Crystal  Symmetry  observed  Theory  Formation enthalpy [eV per atom]
CsCON  R-3c  -  r²SCAN  -1.10
TiPN3  C2/c  -  r²SCAN  -1.10
monoclinic potassium tungstate (K2WO4)  C2/m  formation enthalpy = -1582 kJ/mol (298.15 K, assessed thermochemical value)  r2SCAN+rVV10  -2.39
orthorhombic Br4Cl3F  Amm2  -  r2SCAN+rVV10  -0.23
CsSb3Te2  Cm  -  r²SCAN  -0.35
hexagonal cesium auride (CsAu)  P63/mmc  -  r²SCAN  -0.36
rhombohedral lithium uranate (Li2UO4)  R-3m  Li2UO4 (α, Pnma): formation enthalpy = -463.31 kcal/mol, or -2.8702 eV/atom (298 K, solution-reaction calorimetry)  r2SCAN+U  -2.72
monoclinic C2I8Y5  C2/m  -  r2SCAN+rVV10  -1.36
LuOBr  P4/nmm  -  r2SCAN+rVV10  -3.18
tetragonal BaGeLi2S4  I-42m  -  r2SCAN+rVV10  -1.47
CaTaO2N  Cc  -  r²SCAN  -2.66
orthorhombic INaSnTe  Pmm2  -  r2SCAN+rVV10  -0.85